DFT results

DFT (r2SCAN) run on PbVNO2 [P4/mmm] finished: mass density = 8.725 g/cm^3, mean nearest-neighbour distance = 2.089 Å, cell parameter a = 3.847 Å, c-axis length = 3.912 Å, average V-site bond length (6 nearest neighbors) = 1.934 Å
r²SCAN-L run on Zr3Ti3Sn2Ga [P-62m] finished: density of states within about 0.2 eV of the Fermi energy = 0.811 states/eV per atom
hybrid DFT (HSE06) run on HgWO4 [I41/a] finished: formation enthalpy = -1.47 eV atom⁻¹; vs lab value: HgWO4 (C2/c): formation enthalpy -937 kJ/mol, or -1.62 eV/atom (298 K)
rev-vdW-DF2 run on Pr2GeBr2 [P-3m1] finished: formation enthalpy = -1.57 eV atom⁻¹
PET-OMat-S (machine-learned potential) run on NbMoRuPt [F-43m] finished: lowest zone-center optical phonon frequency (negative if imaginary) = 101.9 cm-1
DFT-PBEsol run on Cd2Mn2SeTe3 [P3m1] finished: formation enthalpy = -0.16 eV atom⁻¹
DFT (r2SCAN) run on CoS2O7 [P-1] finished: largest local spin magnetic moment μ_spin = 2.741 μ_B
HSE06+D3 run on HfZr3S3Se5 [Cm], [010], [100] shear strain component = +1.5% finished: mean nearest-neighbour distance = 2.597 Å, shortest center-to-vertex distance in the S coordination polyhedron = 2.536 Å, distance from S to its farthest first-shell neighbor = 2.570 Å
r²SCAN+D3(BJ) run on C4HN5 [P21/c], pressure: 4 GPa finished: distance from C to its farthest first-shell neighbor = 1.410 Å, volumetric strain = -15.28 %
hybrid DFT (HSE06) run on YbMnIn5 [P4/mmm] (remark: 4f moments left out) finished: net magnetization = 0.53 μB per atom
PET-OMAD-S (machine-learned potential) run on SrSnZr2O6 [R3] finished: V/N = 15.4 Å³ per atom
HSE06+D3 run on CHN5O3 [Cc], -2.4% axial strain along [001] at fixed cross-section (remark: doubtful) finished: average electron effective mass = 9.21 mₑ
WC run on CdIn2SiO6 [R3], ordered, space group R3, 62% unlike pairs (remark: doubtful: it includes the strain energy of another functional's geometry) finished: formation enthalpy = -1.80 eV atom⁻¹
MS1 run on In2Ga4AlSb7 [R3m], biaxially strained by +4.5% in the (11-20) plane finished: calculated band-gap energy = 0.00 eV
DFT-PBEsol run on RbNiO6I [P312], pressure: 3 GPa finished: optical transition energy (median) = 3.657 eV
DFT-PBEsol run on AgNiO2 [C2/c] finished: density of states within about 0.2 eV of the Fermi energy = 0.409 states/eV per atom, spin polarization P close to the Fermi level = 39.08 %, largest local spin magnetic moment μ_spin = 0.600 μ_B; vs lab value: AgNiO2 (2H hexagonal, charge-ordered sqrt3 x sqrt3 cell, P6322): ordered moment 1.522 μB (for Ni, 4 K, neutron powder diffraction)
SCAN run on SbNiF6 [R-3], pressure: 6 GPa finished: net magnetization = 0.14 μB per atom
DFT (r2SCAN) run on LaWO4 [Cmmm] finished: formation enthalpy = -2.73 eV atom⁻¹
DFT (LDA) run on B2 VRu, pressure: 16 GPa finished: density of states within about 0.2 eV of the Fermi energy = 1.514 states/eV per atom, average Fermi velocity = 3.305 10⁵ m/s
MS-PBEl run on Y4AsP2Se [P2/m] finished: V/N = 23.8 Å³ per atom
DFT (r2SCAN) run on Ca2IrNi3P4 [P-4m2], pressure: 4 GPa finished: V/N = 14.3 Å³ per atom
PET-OMat-S (machine-learned potential) run on YFeNi4 [F-43m] finished: aggregate compressional wave velocity V_P = 5.019 km s⁻¹, polycrystalline shear wave velocity = 2.402 km s⁻¹, Debye temperature Θ_D from the average sound velocity = 337.4 K
DFT (r2SCAN) run on Ag7Al3 [C2/m], [001], [010] shear strain component = +2.25% finished: elastic strain energy = 1.610 meV/atom, tangential stress = 1.368 GPa
DFT-PBEsol run on Ca7Bi3O2 [I4/mmm] finished: V/N = 24.6 Å³ per atom